At the DFT-PBE level, Ge2Si5C5 (Cm, #8) (at 1.5 GPa) shows a calculated band gap of 0.00 eV.

At the DFT-PBEsol level, HgZn3S4 (P-4m2) shows a lowest zone-centre optic mode frequency (negative when imaginary) of 32.78 cm⁻¹.

At the DFT-PBE level, Fe5Co4Pt2Ni3 (P4mm) shows a mean atomic volume of 12.1 Å^3/atom.

According to DFT-r2SCAN, wurtzite InSb (P63mc) has a c44 of 18.05 GPa, a polycrystalline Poisson's ratio ν (Hill average) of 0.283, an empirically predicted hardness HV of 3.334 GPa, a polycrystalline P-wave velocity of 3.615 km/s, a vt (polycrystal) of 1.990 km/s and an elastic Debye temperature θD of 201.4 K. Experiment gives InSb (F-43m) a Poisson's ratio of 0.298 (isotropic average of measured elastic constants), a microindentation hardness of 225 kgf/mm², a longitudinal speed of sound of 3.59 km/s (293 K) and a transverse speed of sound of 1.91 km/s (293 K). Experiment gives InSb (zincblende, F-43m) a Debye temperature of 200 K (0 K).